First-principles data

crystal & symmetry & system & experimental value & functional & remark & result \\
\hline
MnCsI$_3$ & P6$_3$/mmc & biaxial ε$_∥$ = +2%, (0001) plane & unstrained MnCsI3 (P63/mmc): ordered moment = 3.7 μB (for Mn, at a low temperature, by neutron scattering) & PBEsol & - & largest local magnetic moment (spin contribution) 4.322 μB \\
Sc2Ga2SbN5 & I-4m2 & on the lattice of Sc2Ga2AlN5 & - & LDA & - & total density of states (TDOS) at E$_F$ 0.426 states/eV per atom \\
AgCoO2 & R-3m & - & a = 2.873, c = 18.336 Å (3-layer polytype, powder) & PBEsol & - & lattice constant a 2.843 Å; c 18.37 Å; volumetric mass density 7.704 g/cm^3; average nearest-neighbor distance ⟨d$_{NN}$⟩ 1.950 Å; shortest Ag nearest-neighbour distance 2.115 Å; largest Ag–ligand distance in the first coordination shell 2.115 Å \\
In3P2As & P3m1 & - & - & LDA & - & minimum optical phonon frequency ω$_{min}$ at the Γ point (imaginary modes negative) 43.75 cm⁻¹ \\
Cd$_3$S$_2$Se & P3m1 & biaxial ε$_∥$ = -1.5%, (0001) plane & - & PBE & - & strain perpendicular to the (0001) plane 1.273 % \\
Ba2BiNbO6 & P4/mmm & at 10 GPa & - & r²SCAN & - & DOS near E$_F$ (about ±0.2 eV) 0.131 states/eV per atom \\
PbCaF$_4$ & R$\bar{3}$m & biaxial ε$_∥$ = -2%, (0001) plane & - & PET-MAD-S 1.6 (machine-learned potential) & - & E$_{strained}$ − E$_{unstrained}$ 4.471 meV atom⁻¹; half-trace of the in-plane stress tensor (compression negative) -2.364 GPa \\
Cd$_2$SeTe & P3m1 & +2.25% biaxial strain in (0001), no Poisson relaxation & - & SevenNet-l3i5 (machine-learned potential) & - & minimum optical phonon frequency ω$_{min}$ at the Γ point (imaginary modes negative) 32.94 cm⁻¹ \\
Sn$_2$AsPCl$_2$ & - & atomically thin sheet & - & r2SCAN+SOC & - & m$_h$* (harmonic average over directions) 0.199 m_0 \\
h-BN & P6$_3$/mmc & biaxial ε$_∥$ = -1.5%, (0001) plane & BN (hexagonal (layered), P63/mmc): smallest direct gap = 6.42 eV (film, 300 K, photocurrent excitation spectroscopy) & HSE06@PBE & - & theoretical minimum direct band gap 4.968 eV \\
Pd$_2$SeS$_3$ & Pc & biaxial ε$_∥$ = +0.8%, (001) plane & - & rev-vdW-DF2 & - & atomic volume 20 Å^3/atom \\
ZnSiCl$_6$ & P$\bar{3}$ & - & - & AM05 & doubtful: it includes the strain energy of another functional's geometry & ΔE vs. R$\bar{3}$ order -36.80 meV atom⁻¹ \\
Si$_3$CGe$_2$ & Cm & - & - & WC & - & DOS near E$_F$ (about ±0.4 eV) 0.142 states/eV per atom \\
PtNbS$_2$Se$_2$ & C2/m & - & - & r2SCAN+rVV10 & - & ⟨d$_{NN}$⟩ (Nb site, 6-fold coordination) 2.554 Å \\
Bi$_2$AuNiMn$_2$ & R3m & - & - & LAK & - & DOS near E$_F$ (about ±0.2 eV) 0.198 states/eV per atom; DOS spin polarization near E$_F$ 65.98 %; largest local magnetic moment (spin contribution) 4.296 μB \\
Ni & Fm$\bar{3}$m & biaxial ε$_∥$ = +0.75%, (001) plane & unstrained Ni (fcc, Fm-3m): density = 8.9 g/cm³ (298 K) & PBE & - & volumetric mass density 8.893 g/cm^3; average nearest-neighbor distance ⟨d$_{NN}$⟩ 2.487 Å; shortest Ni nearest-neighbour distance 2.487 Å; largest Ni–ligand distance in the first coordination shell 2.507 Å; strain perpendicular to the (001) plane -0.855 % \\
L12 Pd$_3$Fe & - & +2.4% biaxial strain in (110), no Poisson relaxation & unstrained Pd3Fe (Pm-3m): band gap = 0 eV (a metal, no gap) & r²SCAN & - & theoretical bandgap 0.0 eV \\
Al5B2P7 & Imm2 & +1.5% biaxial strain in the (001) plane & - & mBJ & - & m$_h$* (harmonic average over directions) 0.392 m_0 \\
β-Si$_3$N$_4$ & - & biaxial ε$_∥$ = -0.5%, (10$\bar{1}$0) plane & unstrained Si3N4 (γ, spinel, Fd-3m): band gap = 5.05 eV (direct) & GFN1-xTB (tight binding) & - & theoretical minimum direct band gap 5.187 eV \\
HfGe4SiN8 & R3m & +1.6% biaxial strain in the (10-10) plane & - & PBE+rVV10L & - & E$_{strained}$ − E$_{unstrained}$ 6.818 meV atom⁻¹; half-trace of the in-plane stress tensor (compression negative) 6.464 GPa \\
SiO$_2$ & P2$_1$3 & under uniaxial strain of +2.4% in the [110] direction & unstrained SiO2 (P213): volume = 15.29 Å³/atom (diffraction) & PBEsol & - & atomic volume 16 Å^3/atom \\
Mn$_2$STe & P$\bar{6}$m2 & +2.4% shear deformation between [11$\bar{2}$0] and [0001] & - & PBE & - & magnetic moment per atom 0.0 μB per atom \\
PdMnTe$_2$ & P$\bar{3}$m1 & - & - & PBE & - & DOS near E$_F$ (about ±0.2 eV) 0.511 states/eV per atom; DOS spin polarization near E$_F$ 17.48 %; largest local magnetic moment (spin contribution) 3.420 μB \\
ε-FeSi & P2$_1$3 & under uniaxial strain of -4.5% in the [111] direction & unstrained FeSi (cubic B20, P213): highest zone-centre phonon = 454 cm⁻¹ (single crystal, 4 K, far-infrared reflectivity) & vdW-DF2 & without LO-TO splitting & highest phonon wavenumber at q = 0 (without LO–TO splitting) 480 cm⁻¹ \\
Ti4IrNi3 & P4/mmm & - & - & PBEsol & - & volumetric mass density 8.606 g/cm^3; average nearest-neighbor distance ⟨d$_{NN}$⟩ 2.580 Å; lattice constant a 6.068 Å; c 2.933 Å; ⟨d$_{NN}$⟩ (Ni site, 14-fold coordination) 2.764 Å \\
L10 PdZn & P4/mmm & lattice parameters set to FePd values & - & LDA & - & DOS near E$_F$ (about ±0.2 eV) 0.260 states/eV per atom; mean Fermi velocity ⟨v$_F$⟩ 10.34 10⁵ m/s \\
Cr$_3$Mo$_4$TiN$_8$ & P3m1 & at 2 GPa & - & r²SCAN & - & theoretical bandgap 0.0 eV \\
AuPdCoFe$_3$ & Amm2 & lattice parameters set to Fe$_3$CoPdNi values & - & r²SCAN & - & theoretical bandgap 0.0 eV \\
GeSiO$_4$ & Cmmm & biaxial ε$_∥$ = -2%, (001) plane & - & PBEsol & - & E$_{strained}$ − E$_{unstrained}$ 11.01 meV atom⁻¹; half-trace of the in-plane stress tensor (compression negative) -10.20 GPa \\
GaAuTe$_2$ & R$\bar{3}$m & at 4 GPa & - & PBE & - & theoretical bandgap 0.0 eV \\
GaHg$_2$Ni$_3$ & P4/mmm & - & - & PBE & - & minimum optical phonon frequency ω$_{min}$ at the Γ point (imaginary modes negative) 59.44 cm⁻¹ \\
MoSSe & P-6m2 & P-6m2 order with 5% unlike pairs & - & PBE+D3(BJ) & - & ΔE vs. P3m1 order 0.271 meV atom⁻¹ \\